Simulation summary

Calculations on L12 Fe3Pt ((111) in-plane biaxial strain of +1.5%) with HSE06 hybrid DFT (remark: doubtful: the cells may be in different spin or electronic states, so their differences needn't come from the stated change) yield a lowest optical phonon at the zone centre (negative if imaginary) of 157.2 cm⁻¹.
Calculations on alpha-Sr2VO4 (No. 139) (+3% biaxial (001) strain at constant perpendicular cell length) with PET-OMat-S (machine-learned potential) (remark: without LO-TO splitting) yield a top optical phonon of 577 cm-1. In experiments on unstrained Sr2VO4 (tetragonal K2NiF4-type, I4/mmm), the highest zone-centre phonon is 612 cm⁻¹ (ceramic, 13 K, infrared reflectivity).
With r2SCAN+rVV10, we obtain for PtZr3SSe7 (No. 156) (remark: doubtful: it includes the strain energy of another functional's geometry) an energy of formation of -1.33 eV/atom.
With r2SCAN meta-GGA, we obtain for MnPt2Ga (No. 225) a density of 14.45 g/cm³, a mean distance to the nearest neighbour of 2.679 Å, a lattice constant a of 6.186 Å and a mean distance from the Pt site to its 8 nearest neighbours of 2.679 Å. When it is measured, a = 6.16 Å (L21, 298 K).
With rVV10, we obtain for SnGeSe4 (No. 12) ((100) in-plane biaxial strain of +0.75%) a lowest optical phonon at the zone centre (negative if imaginary) of 54.77 cm⁻¹.
With DFT (PBEsol), we obtain for BaMgZn2Ga2 (No. 164) a volume of 21.5 Å³/atom.
With DFT (PBEsol), we obtain for La2Co5PtAl4 (Cmmm) an energy of formation of -0.46 eV/atom.
With HSE06 hybrid DFT, we obtain for VPbO2 (R-3m) (+2% uniaxial strain along [11-20]) a largest spin moment on one atom of 1.665 μB.
Calculations on BaIrRhO6 (No. 149) (uniaxial strain ε = -1% along [0001]) with r2SCAN meta-GGA yield a lowest optical phonon at the zone centre (negative if imaginary) of 87.75 cm⁻¹.
With rVV10, we obtain for InGaTe5 (Cmc21) a shear modulus (Hill average) of 9.66 GPa, a Young's modulus (Hill average) of 25.20 GPa, a highest zone-centre vibration of the computed cell of 212.0 cm⁻¹, an energy of mixing from In2Te5 and Ga2Te5 in the Cc structure of 6.436 meV/atom and a Poisson's ratio (Hill average) of 0.304.
With GW (G₀W₀@HSE06), we obtain for BaAl2SiSe6 (P1) (+1.2% biaxial strain in the (010) plane) a computed smallest direct gap of 4.180 eV.
With SevenNet-l3i5 (machine-learned potential), we obtain for Ba2HfS2Te2 (No. 139) a shear modulus (Hill average) of 17.82 GPa, a Young's modulus (Hill average) of 46.70 GPa, an elastic constant C11 of 90.31 GPa, an elastic constant C12 of 36.63 GPa, an elastic constant C13 of 19.15 GPa and an elastic constant C33 of 55.95 GPa.
Calculations on Rb2SrMgSb2 (P-4m2) with optB88-vdW (remark: doubtful) yield a hole mass (harmonic mean over directions) of 2.522 m_e.
Calculations on ScGaCu2O4 (No. 164) (SL with (m, n) = (1, 1)) with r2SCAN meta-GGA (remark: doubtful: two programs disagree under PBEsol) yield a mean lattice thermal conductivity at 300 K of 17.26 W/(m K), a lattice thermal conductivity along the c axis at 300 K of 22.69 W/(m K) and a mean lattice thermal conductivity at 300 K with a single isotope of each element of 17.57 W/(m K).
With DFT-LDA, we obtain for Bi2Te2O7 (C2/m) a mean electron mass of 0.64 m_e.
With GFN1-xTB (tight binding), we obtain for In3Al2As4Sb (No. 160) a volume of 25.8 Å³/atom.